compound & space group & case & theory & remark & result & observed \\
\hline
Hg$_6$Se$_4$TeS & Cm & - & PET-OMat-S (machine-learned potential) & - & formation energy from the elements -0.17 eV atom⁻¹ & - \\
CsIBr2 & R-3m & - & HSE06 & - & calculated E$_{gap}$ 3.02 eV & - \\
Ca$_2$HfVN$_4$ & P2/m & using the Ca$_2$HfTaN$_4$ cell parameters & HSE06 & - & magnetic moment per atom 0.12 Bohr magnetons per atom & - \\
CdAg$_5$ & P4/mmm & - & HSE06 & - & calculated E$_{gap}$ 0.00 eV & - \\
LaAgZn$_2$ & F-43m & - & HSE06 & - & lowest optical phonon frequency at Γ (imaginary shown as negative) 82.22 cm-1 & - \\
Ag3PS4 & P-43m & - & CAM-B3LYP & - & average volume per atom 22.6 Å3/atom & Ag3PS4 (Pmn21): volume = 21.32 Å³/atom (diffraction) \\
LaFBr$_2$ & P6$_3$/mmc & - & r2SCAN+D3(BJ) & without LO-TO splitting & ω$_{max}$(Γ) 309 cm-1 & - \\
CsRbGaInO4 & P2/m & - & r2SCAN+D3(BJ) & - & m$_e$* 0.31 m₀ & - \\